Calculated properties

## AlN, two-dimensional crystal, isotropic in-plane strain of -1.6%
PET-OMat-S (machine-learned potential) results
remark: without LO-TO splitting
highest zone-center phonon: 921 cm⁻¹

## 3R-CuRhO$_{2}$, +1.5% isotropic strain within the (0001) plane
SevenNet-0 (machine-learned potential) results
remark: without LO-TO splitting
highest zone-center phonon: 585 cm⁻¹

## cuprite (Cu$_{2}$O), uniaxially strained by -1.5% along [111]
PET-OMat-S (machine-learned potential) results
remark: without LO-TO splitting
highest zone-center phonon: 619 cm⁻¹
lab value: unstrained Cu2O (cuprite, Pn-3m): highest zone-centre phonon 605 cm⁻¹ (single crystal, infrared reflectance with Kramers-Kronig transformation)

## wurtzite InP [P63mc], +3% uniaxial strain along [0001]
PBE results
remark: without LO-TO splitting
highest zone-center phonon: 300 cm⁻¹
lab value: unstrained InP (zinc blende, F-43m): highest zone-centre phonon 302 cm⁻¹ (confocal micro-Raman)

## trigonal ordered Ge$_{0.5}$Si$_{0.5}$C [P3m1, #156], (11$\bar{2}$0) plane strained biaxially by +3.6%, remaining dimensions unchanged
MACE-MPA-0 (machine-learned potential) results
remark: without LO-TO splitting
highest zone-center phonon: 680 cm⁻¹

## trigonal GeTi$_{3}$O$_{8}$ [P312, #149], uniaxially strained by -3% along [0001]
PBEsol results
remark: without LO-TO splitting
highest zone-center phonon: 1038 cm⁻¹

## trigonal In$_{2}$AlAsSb$_{2}$ [P3m1, #156], under 4 GPa
SevenNet-l3i5+D3(BJ) (machine-learned potential) results
remark: without LO-TO splitting
highest zone-center phonon: 375 cm⁻¹

## cubic InLa [Pm$\bar{3}$m, #221], at the lattice parameters of ThLa
PET-OMat-S (machine-learned potential) results
remark: without LO-TO splitting
highest zone-center phonon: 72 cm⁻¹

## trigonal InGa$_{3}$TeSe$_{3}$ [P3m1, #156], under 1.5 GPa
PBE+D3(BJ) results
remark: without LO-TO splitting
highest zone-center phonon: 297 cm⁻¹

## hexagonal MoSSe [P$\bar{6}$m2, #187]
PBE+D3(BJ) results
remark: without LO-TO splitting
highest zone-center phonon: 455 cm⁻¹
lab value: MoSSe (Janus 2H-type monolayer, P3m1): highest zone-centre phonon 441 cm⁻¹ (monolayer, 298 K, Raman)

## B2 NiAl [Pm-3m], +1% biaxial strain in the (001) plane, other dimensions held
PBE results
remark: without LO-TO splitting
highest zone-center phonon: 278 cm⁻¹

## monoclinic ordered Si$_{0.5}$Ge$_{0.5}$ [P2$_{1}$/m, #11], +1% isotropic strain within the (001) plane
MACE-MPA-0 (machine-learned potential) results
remark: without LO-TO splitting
highest zone-center phonon: 404 cm⁻¹
lab value: Si0.5Ge0.5 (diamond-type random alloy, Fd-3m): highest zone-centre phonon 490 cm⁻¹ (film, 300 K, Raman scattering)

## PtSe$_{2}$, two-dimensional crystal, isotropic in-plane strain of +2%
GFN1-xTB (tight binding) results
remark: without LO-TO splitting
highest zone-center phonon: 213 cm⁻¹

## tetragonal GaGeSbSe$_{4}$ [I$\bar{4}$m2, #119]
MACE-MPA-0 (machine-learned potential) results
remark: without LO-TO splitting
highest zone-center phonon: 149 cm⁻¹

## 1T-TiSe2 [P-3m1]
optB88-vdW results
remark: without LO-TO splitting
highest zone-center phonon: 284 cm⁻¹

## cubic SrSnO$_{3}$, under 5 GPa
PET-OMat-S (machine-learned potential) results
remark: without LO-TO splitting
highest zone-center phonon: 701 cm⁻¹